DFT results

Crystal; Symmetry; Case; measured; Functional; Result
MnFePtNi; #65; -; -; DFT-LDA; "a-axis length 7.158 angstrom; length of lattice vector b 10.06 angstrom; lattice parameter c 2.568 angstrom; ρ_calc 13.09 g/cc; mean nearest-neighbour distance 2.356 angstrom; smallest first-neighbour distance of manganese 2.103 angstrom"
CdSnSiGeO7; #1; +1% (001) biaxial strain; -; DFT (PBE); "a-axis length 4.860 angstrom; length of lattice vector b 5.603 angstrom; lattice parameter c 5.551 angstrom; ρ_calc 5.135 g/cc; mean nearest-neighbour distance 1.781 angstrom; smallest first-neighbour distance of oxygen 1.631 angstrom"
In2PSb; #115; -; -; DFT (PBEsol); "a-axis length 4.382 angstrom; lattice parameter c 6.208 angstrom; ρ_calc 5.327 g/cc; mean nearest-neighbour distance 2.643 angstrom"
Cr3Mn3As2; #5; -; -; DFT (PBE); "a-axis length 13.10 angstrom; length of lattice vector b 4.723 angstrom; lattice parameter c 9.267 angstrom; β (conventional cell) 134.8 degrees"
ScBN2; #146; -; -; DFT (PBEsol); "a-axis length 4.948 angstrom; lattice parameter c 19.71 angstrom; ρ_calc 2.996 g/cc; mean nearest-neighbour distance 1.609 angstrom"
Nb2W2SSe7; #6; -2% (001) biaxial strain; -; PBE+D3(BJ); "a-axis length 5.662 angstrom; length of lattice vector b 3.272 angstrom; lattice parameter c 12.62 angstrom; ρ_calc 8.083 g/cc; mean nearest-neighbour distance 2.504 angstrom; smallest first-neighbour distance of selenium 2.525 angstrom"
VSnSe4; -; atomically thin sheet; -; DFT (PBEsol); "a-axis length 3.479 angstrom; length of lattice vector b 6.566 angstrom; mean nearest-neighbour distance 2.525 angstrom; separation of the outermost nuclei along the surface normal 3.121 angstrom"
zircon (ZrSiO4); -; -; a = 6.616 Å (zircon, X-ray diffraction), density = 4.669 g/cm³ (zircon, 298 K, X-ray diffraction); r2SCAN meta-GGA; "a-axis length 6.623 angstrom; lattice parameter c 5.996 angstrom; ρ_calc 4.629 g/cc; mean nearest-neighbour distance 1.710 angstrom; smallest first-neighbour distance of oxygen 1.625 angstrom; maximum distance from O to its first-shell neighbors 1.625 angstrom"
sigma-nickel diphosphate; -; -; a = 4.475, c = 5.212 Å (diffraction, on the paper's own axes); PBE+U; "a-axis length 4.517 angstrom; length of lattice vector b 10.00 angstrom; lattice parameter c 5.267 angstrom; β (conventional cell) 97.50 degrees"
MnFe2; #12; -1.6% (010) biaxial strain; -; DFT (PBEsol); "a-axis length 7.591 angstrom; length of lattice vector b 3.492 angstrom; lattice parameter c 2.411 angstrom; ρ_calc 9.070 g/cc; mean nearest-neighbour distance 2.403 angstrom; smallest first-neighbour distance of manganese 2.403 angstrom"
white tin (elemental tin); -; under uniaxial strain of -1.6% in the [110] direction; "unstrained Sn (body-centred tetragonal, I41/amd): density = 7.28 g/cm³; unstrained Sn (white, I41/amd): a = 5.831, c = 3.176 Å"; DFT (PBE); "a-axis length 5.904 angstrom; lattice parameter c 3.238 angstrom; ρ_calc 6.987 g/cc; mean nearest-neighbour distance 3.061 angstrom; smallest first-neighbour distance of tin 3.061 angstrom; maximum distance from Sn to its first-shell neighbors 3.238 angstrom"
Zr3Cu4Ge2; P-62m; -; -; DFT (PBEsol); "a-axis length 6.364 angstrom; lattice parameter c 3.977 angstrom; ρ_calc 8.011 g/cc; mean nearest-neighbour distance 2.523 angstrom"
Ba3Mn10O17; #166; -; -; PBE+U; "a-axis length 5.954 angstrom; lattice parameter c 38.68 angstrom"
paraelectric LN; -; -2% (11-20) biaxial strain; "unstrained LiNbO3 (R-3c): a = 5.138, c = 13.499 Å (diffraction); unstrained LiNbO3 (trigonal 3m, R3c): density = 4.64 g/cm³ (single crystal)"; DFT (PBE); "a-axis length 5.160 angstrom; lattice parameter c 13.51 angstrom; ρ_calc 4.656 g/cc; mean nearest-neighbour distance 1.959 angstrom; smallest first-neighbour distance of lithium 1.951 angstrom; maximum distance from Li to its first-shell neighbors 1.971 angstrom"
YSc2N3; C2/m; -; -; DFT (PBE); "a-axis length 17.08 angstrom; length of lattice vector b 3.288 angstrom; lattice parameter c 5.697 angstrom; ρ_calc 4.863 g/cc; mean nearest-neighbour distance 2.292 angstrom; β (conventional cell) 109.5 degrees"
Ga3AlAs4; #38; under uniaxial strain of -1.5% in the [001] direction; -; DFT (PBE); "a-axis length 4.096 angstrom; length of lattice vector b 8.186 angstrom; lattice parameter c 11.33 angstrom; ρ_calc 4.684 g/cc; mean nearest-neighbour distance 2.485 angstrom; smallest first-neighbour distance of gallium 2.491 angstrom"